Compound; Symmetry; System; Method; Remark; Result; experimental value
TiTaMoAl; F-43m; -; DFT-PBEsol; -; bulk modulus 183 GPa; -
MoB₃; R-3m; -; WC; -; density of states within about 0.2 eV of the Fermi level 0.118 states/eV per atom; -
Li₂Hg₂PSb; R3m; at the lattice parameters of Li₂Cd₂PSb; DFT-r2SCAN; -; lowest optical phonon at the zone centre (negative if imaginary) 26.81 cm⁻¹; -
MgHfCuZn; F-43m; -; DFT (LDA); -; "density of states within about 0.2 eV of the Fermi level 0.409 states/eV per atom; mean Fermi velocity 6.178 10⁵ m/s"; -
CdAs₂; I4₁22; -; DFT-PBEsol; -; volume 24.7 Å³ per atom; -
Sc₃NiCu₂; Cmmm; -; DFT-r2SCAN; -; lowest optical phonon at the zone centre (negative if imaginary) 47.64 cm⁻¹; -
La₂Cu₂GeAl; P-6m2; at the lattice parameters of La₂Cu₂GeSn; vdW-DF; -; density of states within about 0.2 eV of the Fermi level 0.858 states/eV per atom; -
Zn₃Al; P-6m2; -; SCAN; doubtful; mean Fermi velocity 10.78 10⁵ m/s; -
Mn₄BC; I422; -; HSE03; -; volume 8.2 Å³ per atom; -
LuFeNO; P4/mmm; -; r2SCAN+rVV10; doubtful: the run may have ended in a false, metastable or unconverged electronic or spin state; "density of states within about 0.2 eV of the Fermi level 0.412 states/eV per atom; mean Fermi velocity 1.906 10⁵ m/s; spin polarisation near the Fermi level -99.66 %"; -
PtNi2Ga3; P4/mmm; -; PET-OMat-S (machine-learned potential); -; lowest optical phonon at the zone centre (negative if imaginary) 40.27 cm⁻¹; -
4H-SnS₂; -; +0.75% [1-100]/[11-20] shear strain; rVV10; without LO-TO splitting; highest zone-center phonon frequency 330 cm⁻¹; unstrained SnS2 (P-3m1): highest zone-centre phonon 339 cm⁻¹ (single crystal, room-temperature far-infrared reflectivity)
W₇Ag; C2/m; -; EAM (force field); -; volume 16.3 Å³ per atom; -
CoCuSn2; P-3m1; -; DFT-PBEsol; -; resistivity at 300 K 11.2 μΩ cm; -
SrO₂; Cmcm; -3% [100] uniaxial strain, lateral dimensions fixed; HSE06+BSE; -; binding energy of the lowest direct exciton 2.515 eV; -
Ta₂NbRu₆Pt₃; C2/m; under 2 GPa; HSEsol; -; computed band gap 0.00 eV; -
CdPb3Sn2Se6; Pm; at 3 GPa; DFT-r2SCAN; -; lowest optical phonon at the zone centre (negative if imaginary) 29.61 cm⁻¹; -
CsGaS2; R-3m; -; r2SCAN+rVV10; -; formation energy -1.02 eV per atom; -
Ag2GeMoN4; I-4; -; DFT-PBEsol; -; lowest optical phonon at the zone centre (negative if imaginary) 49.98 cm⁻¹; -
3R-WS2; R3m; -; r2SCAN+D3(BJ); without LO-TO splitting; highest zone-center phonon frequency 439 cm⁻¹; WS2 (P63/mmc): highest zone-centre phonon 438 cm⁻¹ (at 300 K, by infrared reflectance, on a pressed pellet)
Zr₃Sc₃Ru₂Pd₄; I4/mmm; (110) in-plane biaxial strain of -1.6%; SevenNet-l3i5 (machine-learned potential); -; "energy relative to the unstrained cell 2.044 meV/atom; mean in-plane stress, positive in tension -1.107 GPa"; -
In₂Ga₂AsSb₂P; Pm; -; PET-OMat-S (machine-learned potential); -; volume 29.0 Å³ per atom; -
BaSrPt₂Ge₆; Amm2; -1% [001] uniaxial strain; PET-MAD-S 1.6 (machine-learned potential); -; lowest optical phonon at the zone centre (negative if imaginary) 65.61 cm⁻¹; -
Ti₃S₅Se; R3; -; optB88-vdW; -; volume 19.7 Å³ per atom; -